Simulation summary

SevenNet-l3i5 (machine-learned potential) predicts that SrPbSb$_{4}$O$_{12}$ (P$\bar{3}$1m) has a V/N of 15.2 Å³/atom.
MACE-MPA-0 (machine-learned potential) predicts that Ti$_{2}$Na$_{2}$Sb$_{2}$O (I4/mmm) (ε$_{biax}$ = +1.2% in the (110) plane) has a V/N of 20.8 Å³/atom. Measurements on unstrained Ti2Na2Sb2O (I4/mmm) find a volume of 20.40 Å³/atom (diffraction).
PET-OMat-S (machine-learned potential) predicts that Ni3Cu3Sn2 (R3m) (remark: without LO-TO splitting) has a maximum zone-center phonon frequency (no LO-TO splitting) of 211 cm⁻¹.
PBE+U predicts that the gadolinium palladium phosphide GdPd$_{3}$P (P4/nmm) has a unit-cell parameter a of 5.712 Å and a c of 5.489 Å.